First-principles data

| Compound | Symmetry | System | Theory | Remark | Result | experiment |
|---|---|---|---|---|---|---|
| Cl2Hf | Fm-3m, No. 225 | - | r²SCAN | - | density of states within about 0.2 eV of the Fermi level 1.402 states/eV per atom; mean Fermi velocity 1.843 10⁵ m/s | - |
| OZn | - | at p = 7.5 GPa | PBEsol | - | calculated smallest direct gap 0.747 eV | OZn (P63mc) at ambient pressure: band gap 3.4 eV (298 K) |
| CN2V2W | P3m1, No. 156 | - | PBEsol | - | volume 9 Å³ per atom | - |
| rocksalt AsSn | - | at p = 4.5 GPa | r²SCAN | - | calculated band gap 0.0 eV | - |
| GeNNaO | R3m, No. 160 | - | SCAN | - | energy of formation -0.3 eV per atom | - |
| Sb4ScY3 | Pm-3m, No. 221 | - | PET-OMAD-S (machine-learned potential) | - | transverse speed of sound in a polycrystal 2.396 km/s; elastic Debye temperature 262.2 K | - |
| 3C-SiC | F-43m | at 20 GPa | PBEsol | doubtful | hole mass (harmonic mean over directions) 0.514 m_e | SiC (3C, F-43m) at ambient pressure: hole mass 0.45 m_e |
| As2BGa | P-4m2, No. 115 | - | PBEsol | doubtful | mean electronic relative permittivity 13.32; long-wavelength refractive index (mean over directions) 3.650 | - |
| Pt2Si | I4/mmm | +3% biaxial strain in the (001) plane | PET-MAD-S 1.6 (machine-learned potential) | - | volume 16 Å³ per atom | unstrained Pt2Si (I4/mmm): volume 15.49 Å³/atom (diffraction) |
| WRe | Pm-3m | - | PW91 | - | energy of formation 0.1 eV per atom | - |
| GaAl2AsP2 | P3m1 | - | PBE | - | energy of formation -0.5 eV per atom | - |
| C2HfZr | P4/mmm, No. 123 | - | PBEsol | - | resistivity from phonons at 300 K (in the basal plane) 15.79 μΩ cm; resistivity from phonons at 300 K (along c) 15.64 μΩ cm; electron-phonon coupling constant λ 0.175; electrons' mean free path at 300 K 22.45 nm | - |